Simulation summary

With AM05, we obtain for hexagonal Cu2 Ga3 La1 [No. 191] (+0.8% isotropic strain within the (10-10) plane) a density of states within about 0.2 eV of the Fermi level of 0.292 states/eV per atom, an energy relative to the unstrained cell of 1.291 meV/atom and a mean in-plane stress, positive in tension of 1.490 GPa. Calculations on tetragonal Fe1 Nb3 Rh2 [No. 123] with PET-OMat-S (machine-learned potential) yield a shear modulus (Hill average) of 54.31 GPa, a Young's modulus (Hill average) of 149.7 GPa, an elastic constant C11 of 298.5 GPa, an elastic constant C12 of 139.0 GPa, an elastic constant C13 of 160.7 GPa and an elastic constant C33 of 332.3 GPa. With MACE-MPA-0 (machine-learned potential), we obtain for orthorhombic Al1 As1 Ga1 N1 [No. 31] a shear modulus (Hill average) of 33.94 GPa, a Young's modulus (Hill average) of 88.92 GPa, a Poisson's ratio (Hill average) of 0.310, a Vickers hardness (empirical estimate) of 5.125 GPa, a longitudinal speed of sound in a polycrystal of 5.141 km/s and a transverse speed of sound in a polycrystal of 2.698 km/s. With PET-OMat-S (machine-learned potential), we obtain for tetragonal Ca1 Cu3 Sc2 [No. 123] a lowest optical phonon at the zone centre (negative if imaginary) of 77.08 cm⁻¹. With DFT-r2SCAN, we obtain for tetragonal Ru2 Ta2 W1 [No. 107] (constrained to the Ta<sub>2</sub>WMo<sub>2</sub> lattice) a mean distance to the nearest neighbour of 2.732 Å and a mean distance from the Ru site to its 8 nearest neighbours of 2.788 Å. With DFT-r2SCAN, we obtain for LaAuS2 [R-3m] a formation energy of -1.5 eV/atom. With DFT-r2SCAN, we obtain for tetragonal Hf1 N3 Sc2 [No. 139] (remark: without LO-TO splitting) a highest zone-center phonon frequency of 591 cm-1. With DFT-PBEsol, we obtain for tetragonal As3 Be4 K1 [No. 123] a calculated smallest direct gap of 0.809 eV. With DFT-PBEsol, we obtain for SrHOI [P63mc] an elastic Debye temperature of 209.1 K. Calculations on MgInF6 [Fm-3m] with MGGAC yield a calculated band gap of 0.0 eV. Calculations on ZnGeO3 [Amm2] with r2SCAN+D3(BJ)-ATM (remark: without LO-TO splitting) yield a highest zone-center phonon frequency of 853 cm-1. With r2SCAN+D3(BJ), we obtain for Rb2CaMgSb2 [P-4m2] a static dielectric constant of 10. With DFT (LDA), we obtain for CdI2-type GeI<sub>2</sub> [No. 164] (-0.75% isotropic strain within the (0001) plane) (remark: without LO-TO splitting) a highest zone-center phonon frequency of 184 cm-1. With DFT-PBEsol, we obtain for orthorhombic Ag2 O4 Te1 [No. 70] a density of 6.272 g/cm³, a mean distance to the nearest neighbour of 1.962 Å, a lattice constant a of 6.244 Å, a lattice constant b of 10.89 Å, a lattice constant c of 12.69 Å and a mean distance from the Te site to its 4 nearest neighbours of 1.855 Å. With DFT-PBEsol, we obtain for Na2ZnSiS2Se2 [Fmm2] a lowest optical phonon at the zone centre (negative if imaginary) of 60.57 cm⁻¹, a mean electronic relative permittivity of 4.806 and a long-wavelength refractive index (mean over directions) of 2.192. Calculations on hexagonal N6 Nb5 V1 [No. 189] with DFT (LDA) yield a density of states within about 0.4 eV of the Fermi level of 0.262 states/eV per atom. Calculations on ZrO2 [Pca21] (+3.6% shear strain between [001] and [010]) with HSE06+BSE yield a refractive index at 589 nm with excitons of 2.347. In experiments on unstrained ZrO2 (phase not stated), the refractive index is 2.05. Calculations on orthorhombic Re1 Rh2 [No. 63] (at p = 7.5 GPa) with vdW-DF-cx yield a density of states within about 0.2 eV of the Fermi level of 0.623 states/eV per atom. With DFT-HSE06, we obtain for spinel ZnGa<sub>2</sub>O<sub>4</sub> (+1.5% [110] uniaxial strain) a density of 6.128 g/cm³, a mean distance to the nearest neighbour of 1.979 Å, a shortest distance from Ga to its first shell of neighbours of 1.980 Å, a longest distance from Ga to its first shell of neighbours of 2.002 Å and a mean transverse strain of -0.438 %. Experimentally, unstrained ZnGa2O4 (Fd-3m) has a density of 6.1544 g/cm³. Calculations on rhombohedral Ag1 Br6 Ca1 Li1 Pb1 [No. 146] with AM05 yield a hole mass (harmonic mean over directions) of 3.286 m_e. Calculations on trigonal Al2 La1 Sc1 Si2 [No. 164] with WC yield a volume of 20 Å³/atom. With MACE-MPA-0 (machine-learned potential), we obtain for tetragonal Ga1 Ir3 Ti2 [No. 123] (remark: doubtful: the cell is unstable against strain in DFT) an elastic constant C11 of 167.5 GPa, an elastic constant C12 of 263.4 GPa, an elastic constant C13 of 185.8 GPa, an elastic constant C33 of 382.7 GPa and an elastic constant C44 of 79.50 GPa. With DFT (LDA), we obtain for rhombohedral Cd4 Hg1 Se1 Te4 [No. 160] (+1.5% biaxial strain in (0001), no Poisson relaxation) an energy relative to the unstrained cell of 4.715 meV/atom and a mean in-plane stress, positive in tension of 1.509 GPa. With DFT-r2SCAN, we obtain for cubic Hf1 Pd1 Rh1 Sn1 [No. 216] a volume of 17 Å³/atom. With LDA (VWN), we obtain for trigonal Cd1 Pb2 S2 Se1 [No. 164] a hole mass (harmonic mean over directions) of 0.511 m_e. With HSE12s, we obtain for tetragonal Ag1 Si2 Sr1 Zn1 [No. 119] a density of states within about 0.2 eV of the Fermi level of 0.180 states/eV per atom, a shear modulus (Hill average) of 52.18 GPa, a Young's modulus (Hill average) of 125.2 GPa, an elastic constant C11 of 133.3 GPa, an elastic constant C12 of 28.95 GPa and an elastic constant C13 of 40.17 GPa. With DFT-PBEsol, we obtain for trigonal Al1 As1 Ga3 N3 [No. 156] (under +3.6% shear between [1-100] and [11-20]) (remark: without LO-TO splitting) a highest zone-center phonon frequency of 621 cm-1. Calculations on MgIn3O [Pm-3m] with DFT-r2SCAN (remark: without LO-TO splitting) yield a highest zone-center phonon frequency of 136 cm-1. Calculations on monoclinic K1 Na1 Nb2 O6 [No. 6] with DFT (LDA) yield a mean electronic relative permittivity of 5.339 and a long-wavelength refractive index (mean over directions) of 2.311. As measured, K1 Na1 Nb2 O6 (alloy, Amm2) has an electronic permittivity of 4.8 (99% dense, 295 K, oscillator fit to infrared reflectivity and THz spectra). As measured, Na0.5K0.5NbO3 (alloy, Amm2) has a refractive index of 2.23 (film, at 670 nm, along c, 298 K, approximate value, waveguide refractometry). With DFT-r2SCAN, we obtain for ZrAl3-type Pd<sub>3</sub>In [No. 139] (-1% [001] uniaxial strain) a volume of 16 Å³/atom. Calculations on VHfS3Se [P3m1] with SCAN+rVV10 yield a net magnetic moment of 0.2 μB/atom. With DFT-r2SCAN, we obtain for Cd1 Te1 (+0.5% [111] uniaxial strain) a calculated band gap of 1.1 eV. Experiment gives unstrained Cd1 Te1 (zinc blende, F-43m) a band gap of 1.47 eV (298 K).